Calculated properties

Ti-Nb compound Ti5Nb3 (space group Pm) by DFT-LDA => E_form 0.09 eV/atom
silicon-III by DFT (PBEsol) => v_t (polycrystal) 4.839 km/s, Θ_D (elastic) 608.5 K; vs observed: Debye temperature = 517 K (polycrystal, calorimetric, low-temperature heat capacity); Si (Fd-3m): transverse speed of sound = 5.84 km/s
lead strontium tin oxide PbSrSn2O6 (space group P4/mmm) by DFT (PBEsol) => density 7.739 g cm⁻³, average nearest-neighbor distance ⟨d_NN⟩ 2.200 Å, a-axis length 4.070 Å, c-axis lattice parameter 8.140 Å, mean distance between the lead site and the 12 closest atoms 2.895 Å
Ti-Nb-Mo compound TiNbMo2 (space group C2/m) by DFT (PBEsol) => V/N 15.8 Å³ per atom
La2ZnSiO6 (space group P4/mmm) by DFT (PBEsol) (remark: without LO-TO splitting) => highest phonon wavenumber at q = 0 (without LO–TO splitting) 891 1/cm
Na4Br3Cl (space group Pm-3m) by PET-OMAD-S (machine-learned potential) => V/N 25.2 Å³ per atom
yttrium scandium nitride YSc4N5 (space group I4/m) by DFT (PBEsol) => a-axis length 7.190 Å, c-axis lattice parameter 4.567 Å, density 4.765 g cm⁻³, average nearest-neighbor distance ⟨d_NN⟩ 2.210 Å, min. Sc–1NN distance 2.192 Å, maximum distance from Sc to its first-shell neighbors 2.288 Å
indium aluminum oxide InAlO3 (space group R3c) by DFT (PBEsol) => electron effective mass 0.28 m0
HZO (space group P21/m), (010) plane strained biaxially by -1.5%, remaining dimensions unchanged by HSE06@PBE => theoretical minimum vertical band gap 6.329 eV
Sc2TaNbO8 (space group P2), +1.2% uniaxial strain along [100] by DFT (PBEsol) (remark: doubtful) => hole effective mass m_h* harmonically averaged over directions 2.748 m0
clinoenstatite (magnesium metasilicate) (space group P21/c), (010) in-plane biaxial strain of -0.8% by DFT (PBEsol) => V/N 10.3 Å³ per atom; vs observed: unstrained MgSiO3 (P21/c): volume = 10.45 Å³/atom (diffraction)
zirconium titanium cobalt phosphide ZrTiCo2P2 (space group P-4m2) by r2SCAN meta-GGA (remark: without LO-TO splitting) => highest phonon wavenumber at q = 0 (without LO–TO splitting) 391 1/cm
ZrNbGe4 (space group F222) by PET-MAD-S 1.6 (machine-learned potential) => bulk modulus B_0 120 GPa
sodium bismuth tin oxide NaBiSn2O6 (space group P4mm) by SevenNet-0 (machine-learned potential) => E_form -1.50 eV/atom
calcium zirconium titanium oxide Ca2ZrTiO6 (space group P4mm), using the Sr2ZrTiO6 cell parameters by DFT (PBEsol) => average nearest-neighbor distance ⟨d_NN⟩ 2.045 Å, first-shell ⟨d⟩ at the Ca site 2.747 Å
indium gallium aluminum oxide InGaAl2O6 (space group Cm), -1% uniaxial deformation along [100] by DFT (PBEsol) => strain energy 0.555 meV/atom, σ_uniaxial (tensile > 0) -1.455 GPa
NaCl-type gadolinium bismuthide by DFT (PBEsol) (remark: doubtful: the average over energy may be far from the value at the Fermi level itself, and can even change the other way) => DOS near E_F (about ±0.2 eV) 0.186 states/eV per atom, mean Fermi speed 4.271 10⁵ m/s, spin polarisation of the electronic states near the Fermi level -9.30 %
A15 Nb3Ge (space group Pm-3n) by PET-OMat-S (machine-learned potential) => V/N 17.3 Å³ per atom; vs observed: volume = 17.25 Å³/atom (diffraction)
Cd2SSe (space group P4/mmm) by rev-vdW-DF2 (remark: doubtful) => DOS near E_F (about ±0.4 eV) 0.130 states/eV per atom
alpha-Zr (space group P63/mmc) by MEAM (force field) => isotropic shear modulus μ (Hill approximation) 38.76 GPa, modulus of elasticity (Hill average) 102.6 GPa, energy per atom referenced to the P6/mmm structure -175.7 meV/atom, ν (Hill average) 0.324, v_L (polycrystal) 4.768 km/s, v_t (polycrystal) 2.434 km/s; vs observed: shear modulus = 36 GPa (hcp, polycrystal, commercially pure grade 702, may contain Hf), Young's modulus = 96.5 GPa (tempered at 650 F), Poisson's ratio = 0.35 (α), longitudinal speed of sound = 4650 m/s (hexagonal, 298 K), transverse speed of sound = 2.3 km/s
In3GaSbP3 (space group R3m), (0001) in-plane biaxial strain of -1.5% by DFT-LDA => lowest zone-center optical phonon frequency (negative if imaginary) 50.80 1/cm
Co3Fe2VO8 (space group R-3m) by PBE+U => magnetic moment 0.00 μB/atom
molybdenum ditelluride, two-dimensional crystal, isotropic in-plane strain of -1% by r2SCAN meta-GGA (remark: without LO-TO splitting) => highest phonon wavenumber at q = 0 (without LO–TO splitting) 294 1/cm
cadmium lead sulfide Cd3PbS4 (space group Pm-3m) by r2SCAN meta-GGA => density 6.364 g cm⁻³, average nearest-neighbor distance ⟨d_NN⟩ 2.799 Å, a-axis length 5.599 Å, mean distance between the lead site and the 3 closest atoms 2.799 Å